Simulation summary

| formula | symmetry | case | method | remark | result | observed |
|---|---|---|---|---|---|---|
| Ir2Pd | I4/mmm | -4.5% uniaxial strain along [001], other dimensions held | PET-MAD-S 1.6 (machine-learned potential) | without LO-TO splitting | top zone-centre optical mode 223 cm^-1 | - |
| LaCsS2 | R-3m | - | r2SCAN+SOC | - | calculated E_g (direct) 2.877 eV | - |
| PtHfSe4 | P21/m | - | DFT (LDA) | doubtful | effective mass of electrons 0.46 mₑ | - |
| ZrW3S4Se4 | P-6m2 | - | optB88-vdW | - | DOS within ~0.4 eV of E_F 0.211 states/eV per atom | - |
| HfZrO4 | I41/a | +3% biaxial strain in the (001) plane | rVV10 | doubtful | harmonic average of the effective mass of holes over crystal directions 1.384 mₑ | - |
| Ti2CGe MAX phase | P63/mmc | - | DFT-PBE | - | cell parameter a 3.091 angstrom; c-axis lattice parameter 13.00 angstrom; calculated density 5.570 g/cm³; average distance from each atom to its closest neighbor 2.282 angstrom | a = 3.078 Å (powder), density 5.68 g/cm³ (theoretical density from lattice parameters) |
| NiCuTe2 | R-3m | - | DFT-PBE | doubtful: it includes the strain energy of another functional's geometry | ΔE_f -0.03 eV per atom | - |
| Al2BiScO6 | R3 | - | DFT-PBE | - | elastic-constant Debye temperature T_D 565.4 K | - |
| Li9Ge4 | P63/mmc | - | revPBE+D3(BJ) | - | DOS within ~0.4 eV of E_F 0.201 states/eV per atom | - |
| NbTaC2 | R-3m | - | PET-MAD-S 1.6 (machine-learned potential) | - | atomic volume 11.2 A^3/atom | - |
| Au3IrTi4 | P4/mmm | - | DFT-PBEsol | - | ΔE_f -0.47 eV per atom | - |
| Hg3CdS2Te2 | P4/mmm | at 3 GPa | DFT (LDA) | - | atomic volume 22.7 A^3/atom | - |
| Mn2SmSi2 | I4/mmm | biaxial ε_∥ = -2%, (001) plane | DFT-r2SCAN | - | calculated band-gap energy 0.00 eV | - |
| Heusler Pd2MnGe | Fm-3m | - | DFT-PBE | without LO-TO splitting | top zone-centre optical mode 194 cm^-1 | - |
| PtHfS4 | P2/m | biaxial ε_∥ = +1%, (100) plane | optB86b-vdW | - | E(ε) − E(0) 1.706 meV/atom; mean in-plane stress σ_∥ (positive = tensile) 1.417 GPa | - |
| Fe2CoPtNi4 | Pmmm | +2.25% shear strain between [100] and [010] | LAK | - | net magnetization 1.42 μB per atom | - |
| strontium zinc oxide | P3m1 | at 0.5 GPa | DFT-PBE | - | arithmetic mean of the Voigt and Reuss shear moduli 8.86 GPa; Hill-averaged Young's modulus 25.56 GPa; second-order elastic constant C11 86.00 GPa; second-order elastic constant C12 62.74 GPa; second-order elastic constant C13 63.97 GPa | - |
| TaVO5 | Pnma | -3.6% biaxial strain in the (001) plane | PET-OMat-S+D3(BJ) (machine-learned potential) | - | atomic volume 16.4 A^3/atom | unstrained TaVO5 (Pnma): volume 16.19 Å³/atom (diffraction) |
| NaFeSe2 | C2221 | - | DFT-PBEsol | - | atomic volume 23.9 A^3/atom | - |
| HfSn2SiO8 | P2/m | - | DFT-PBEsol | - | effective mass of electrons 0.29 mₑ | - |
| Ti3Ir3GeSi2 | P-6 | +1% biaxial strain in the (0001) plane | DFT-PBEsol | - | cell parameter a 6.392 angstrom; c-axis lattice parameter 3.725 angstrom; calculated density 10.70 g/cm³; average distance from each atom to its closest neighbor 2.500 angstrom; smallest first-neighbour distance of silicon 2.413 angstrom; maximum first-shell bond length around silicon 2.681 angstrom | - |
| lanthanum tantalate | P2/c | - | LAK | - | calculated band-gap energy 4.54 eV | - |
| NbSiC2 | P63mc | - | rSCAN | doubtful: it includes the strain energy of another functional's geometry | ΔE_f 0.03 eV per atom | - |
| PbMnSe2 | I41/amd | - | SevenNet-0 (machine-learned potential) | - | compression modulus 67 GPa | - |